At the LDA level, CaNiCuSi$_2$ [I$\bar{4}$m2] shows a density of electronic states g(E) within roughly 0.2 eV on either side of the Fermi level of 0.487 states/eV per atom. According to MACE-MPA-0 (machine-learned potential), Hf$_4$CB$_3$ [P4/mmm] has a G$_{VRH}$ of 101.5 GPa, a Hill-averaged Young's modulus of 259.6 GPa, an elastic stiffness c11 of 322.8 GPa, an elastic stiffness c12 of 180.0 GPa, an elastic stiffness c13 of 77.33 GPa and an elastic stiffness c33 of 439.8 GPa. At the HSE06 level, In$_3$Al$_2$P$_3$As$_2$ [Imm2] (+2% equibiaxial strain in (001), other strain components zero) shows a mean nearest-neighbour (NN) spacing of 2.525 Å, a shortest bond length from P to its first coordination sphere of 2.444 Å and a distance from phosphorus to the furthest atom in its first coordination sphere of 2.585 Å. At the HSE06 level, InAu$_2$Bi [Pmmn] shows a calculated bandgap of 0.00 eV. According to SevenNet-l3i5 (machine-learned potential), V5Pd [Cmmm] (-2.25% uniaxial strain along [001], other dimensions held) (remark: without LO-TO splitting) has a highest optical phonon frequency at Γ of 275 cm⁻¹. At the LDA level, Rb$_4$ZnAs$_2$ [R$\bar{3}$m] shows a m$_e$* of 0.21 m₀. At the PBEsol level, SrB$_2$PtO$_6$ [R$\bar{3}$] ((11$\bar{2}$0) biaxial strain, ε = +2%) shows a lowest ω$_{opt}$(Γ) (< 0 if imaginary) of 107.7 cm⁻¹, an average ε$_∞$ of 4.500 and a mean long-wavelength refractive index of 2.121. At the PBEsol level, CaIr$_2$SiP [I4mm] shows a basal-plane resistivity scaling figure of merit (ρ$_{0λ}$) of 21.29 10⁻¹⁶ Ω m², a product of resistivity and electron mean free path along the c direction of 15.52 10⁻¹⁶ Ω m², a Poisson's ratio from the Hill-averaged bulk and shear moduli of 0.243, a longitudinal sound speed in the polycrystalline material of 5.452 km/s, an isotropic aggregate V$_S$ of 3.176 km/s and a Debye characteristic temperature from elastic data of 417.0 K. According to LDA, NbRuIrCo [Pmmm] has a volume per atom of 13.3 A^3/atom. At the SCAN level, BN [F$\bar{4}$3m] ([111] axis strained by +3.6%, remaining dimensions unchanged) shows a calculated lowest direct bandgap of 8.321 eV. Experiment gives BN (hexagonal (layered), P63/mmc) a smallest direct gap of 6.42 eV (film, 300 K, photocurrent excitation spectroscopy). At the r2SCAN+D4 level, Ca$_3$BAsO$_3$ [P6$_3$/mmc] shows a volume per atom of 16.7 A^3/atom. According to HSE06+D3(BJ), Ti$_2$SnS$_2$Se$_4$ [P3m1] (keeping the Hf$_2$SnS$_2$Se$_4$ lattice) has a calculated bandgap of 0.65 eV. According to optB88-vdW, Ta$_2$WTi$_2$C$_5$ [P3m1] (keeping the Ta$_2$WMo$_2$C$_5$ lattice) has a calculated bandgap of 0.00 eV. At the PBEsol level, Sc$_6$SiGeC$_2$ [Fm$\bar{3}$m] shows a bulk modulus of 114 GPa. According to HSE06, AgAuAl2O4 [P-6m2] (at 10 GPa) has a calculated bandgap of 1.52 eV. At the LDA level, Au$_3$Hg$_2$ [I4/mmm] (remark: doubtful: it includes the strain energy of another functional's geometry) shows an E$_f$ of 0.07 eV atom⁻¹. According to HSE06+D3(BJ), W$_3$MoS$_3$Se$_5$ [P3m1] has a calculated bandgap of 0.88 eV. According to rev-vdW-DF2, MgCu$_3$B [Amm2] has a density of electronic states g(E) within roughly 0.2 eV on either side of the Fermi level of 0.362 states/eV per atom. At the LDA level, KMgBi [P4/nmm] (2 GPa) shows a lowest ω$_{opt}$(Γ) (< 0 if imaginary) of 56.54 cm⁻¹. According to HSE06+BSE, Sr$_2$P$_2$O$_7$ [C2/m] has an electron–hole binding energy of the lowest direct excitonic state of 0.962 eV, a lowest bright exciton energy of 6.035 eV and an index of refraction at 589 nm (excitons included) of 1.701. At the AFQMC level, Bi$_2$S$_2$Te [Cm] shows an atomization energy per atom of 3.085 eV atom⁻¹. At the r²SCAN level, AgCu$_2$SbTe$_4$ [I$\bar{4}$2m] ((110) biaxial strain, ε = -1.5%) shows a density of electronic states g(E) within roughly 0.2 eV on either side of the Fermi level of 0.154 states/eV per atom, a strain energy of 3.565 meV/atom and a ⟨σ$_∥$⟩ (tension positive) of -1.299 GPa. According to r²SCAN, InGaAl3As5 [Imm2] (remark: without LO-TO splitting) has a highest optical phonon frequency at Γ of 385 cm⁻¹. According to PET-OMat-S (machine-learned potential), ZrAgGa5 [P4/mmm] has a lowest ω$_{opt}$(Γ) (< 0 if imaginary) of 46.93 cm⁻¹.